Calculated properties

Crystal & Space group & Case & Functional & Volume [Å³/atom] & measured \\
\hline
caesium silver bismuth chloride double perovskite & - & - & vdW-DF-cx & 31.3 & volume = 31.43 Å³/atom (293 K, diffraction) \\
SrMg$_{2}$Hg$_{2}$ & I4/mmm, No. 139 & - & r2SCAN & 26.3 & - \\
alpha-molybdenum monoboride & - & - & PET-OMat-S (machine-learned potential) & 10.4 & volume = 10.23 Å³/atom (diffraction) \\
NaCdI$_{3}$ & R$\bar{3}$, No. 148 & -1% (0001) biaxial strain & r2SCAN & 36.3 & - \\
Ni5Mn2Sb & I4/mmm & - & r2SCAN & 12.2 & - \\
B5AlP5As & P3m1 & +1.5% uniaxial strain along [11-20] & GFN1-xTB (tight binding) & 13.7 & - \\
Pd$_{3}$PtCu$_{4}$ & P4/mmm, No. 123 & ordered P4/mmm structure with 50% unlike-atom pairs & MACE-MPA-0 (machine-learned potential) & 13.8 & - \\
CuMnO$_{2}$ & P$\bar{1}$, No. 2 & - & PBEsol & 11.2 & CuMnO2 (C2/m): volume = 11.38 Å³/atom (diffraction) \\